Simulation summary

rhombohedral Cr6Fe7 in #166, -1% biaxial strain parallel to (0001) by PBEsol -> volume 11 Å³ per atom
tetragonal Pt5ScAs in #123, constrained to the ScPt5P lattice by HSE06 -> bulk modulus 263 GPa
LaRuAuGa2 in P4/nmm by WC (remark: doubtful: it includes the strain energy of another functional's geometry) -> formation energy -0.5 eV per atom
triclinic C16H24B2P2 in #2, 2 GPa by r2SCAN+D3(BJ) -> electron effective mass 2.33 electron masses
Ag2SiSeTe2 in Cmc21, -1.6% biaxial strain in the (100) plane by PET-OMat-S+D3(BJ) (machine-learned potential) -> energy relative to the unstrained cell 1.740 meV/atom, mean in-plane stress, positive in tension -0.574 GPa
cubic V in #229, -1% biaxial strain parallel to (111) by MACE-MPA-0 (machine-learned potential) -> volume 13 Å³ per atom; vs lab value: unstrained V (Im-3m): volume = 13.94 Å³/atom (diffraction)
monoclinic TiHfO4 in #7 by PBEsol -> electron effective mass 1.90 electron masses
ε-Bi2O3 in Pccn, -1% uniaxial strain along [100] by GW (G₀W₀@r2SCAN) -> onset of strong absorption (10 per μm) 4.065 eV, reflectance at 589 nm 16.13 %, refractive index at 589 nm 2.342, extinction coefficient at 589 nm 0.000, refractive index at 193 nm 2.421, extinction coefficient at 193 nm 1.571; vs lab value: unstrained Bi2O3 (monoclinic, P21/c): refractive index = 2.45 (at 589 nm, only one index listed)
BaYSe2F in P4/mmm by HSE06 -> bulk modulus 59 GPa
rhombohedral Fe17La2 in #166, -2% biaxial strain parallel to (0001) by HSE06 -> density of states within about 0.4 eV of the Fermi level 0.400 states/eV per atom, spin polarisation near the Fermi level -41.97 %, largest spin moment on one atom 2.998 μB
RuCo6Ag3 in P3m1 by r2SCAN -> volume 13 Å³ per atom
CdIrF6 in R-3, on the lattice of HgIrF6 by r2SCAN -> mean distance to the nearest neighbour 1.981 Å, mean distance from the Cd site to its 6 nearest neighbours 2.239 Å